Fe2InAgTe4 in I-42m, -0.75% equibiaxial strain in (001) / MACE-MPA-0 (machine-learned potential) / average volume per atom: 31.2 A^3/atom
Cd2SeTe in P-4m2 / MACE-MPA-0 (machine-learned potential) / average volume per atom: 33.3 A^3/atom
WTaSSe3 in P3m1, +0.75% equibiaxial strain in (0001) / r²SCAN+rVV10 / average volume per atom: 21.1 A^3/atom
Pb2Cs2Cl3I3 in P-4m2, external pressure of 6 GPa / DFT (PBE) / average volume per atom: 36.7 A^3/atom
Sb3InS3Se3 in R3m / PET-OMAD-S+D3(BJ) (machine-learned potential) / average volume per atom: 23.1 A^3/atom
lithium niobite in P6_3/mmc, +3% equibiaxial strain in (0001) / MACE-MPA-0 (machine-learned potential) / average volume per atom: 10.7 A^3/atom [observed: unstrained LiNbO2 (P63/mmc): volume 9.66 Å³/atom (diffraction)]
Pd2Pt2GeSi3 in Pm, uniaxial strain ε = -1.5% along [001] / DFT (PBEsol) / average volume per atom: 15.0 A^3/atom
Pb2ScPS6 in Fm-3m, external pressure of 2 GPa / vdW-DF2 / average volume per atom: 23.4 A^3/atom
YNbO4 in P-4m2 / r2SCAN meta-GGA / average volume per atom: 11.5 A^3/atom [observed: YNbO4 (C2/c): volume 12.36 Å³/atom (diffraction)]
Ni3Na2RbF9 in P6_3/mmc / PBE+U / average volume per atom: 13.6 A^3/atom
SnSi7 in P-43m, -1% equibiaxial strain in (001) / optB88-vdW / average volume per atom: 21.8 A^3/atom
Mo3Pt in Pm-3m / PET-OMat-S (machine-learned potential) / average volume per atom: 15.6 A^3/atom [observed: Mo3Pt (Pm-3n): volume 15.50 Å³/atom (diffraction)]
ZnMgSe2 in Cm / DFT (PBE) / average volume per atom: 25.8 A^3/atom
SnGeO4 in P2_1/c / DFT (PBE) / average volume per atom: 11.1 A^3/atom
potassium metatantalate in Cmcm / DFT (PBEsol) / average volume per atom: 19.7 A^3/atom [observed: KTaO3 (Pm-3m): volume 12.69 Å³/atom (298 K, diffraction)]
SnCdS2 in P3m1 / DFT (PBEsol) / average volume per atom: 28.1 A^3/atom
Mg2CrO4 in I4/mmm / MACE-MPA-0 (machine-learned potential) / average volume per atom: 10.9 A^3/atom
Zr2HF in P-4m2, at 6 GPa / DFT (PBEsol) / average volume per atom: 13.6 A^3/atom
GeSi5 in Cm, +2.4% equibiaxial strain in (001) / r2SCAN meta-GGA / average volume per atom: 22.8 A^3/atom
Ga2Au in P-3m1 / AM05 / average volume per atom: 17.1 A^3/atom [observed: Ga2Au (Fm-3m): volume 18.57 Å³/atom (diffraction)]
Cd2RbKO3 in R-3m / r2SCAN meta-GGA / average volume per atom: 27.5 A^3/atom
beta-tin Ge in I41/amd / GFN1-xTB (tight binding) / average volume per atom: 19.2 A^3/atom [observed: Ge (Fd-3m): volume 22.64 Å³/atom (298 K, diffraction)]
Co2PtNi in Cmmm / DFT (PBE) / average volume per atom: 12.3 A^3/atom
Ti4C3N in Pm-3m, -1.6% equibiaxial strain in (001) / PET-MAD-S 1.6 (machine-learned potential) / average volume per atom: 9.8 A^3/atom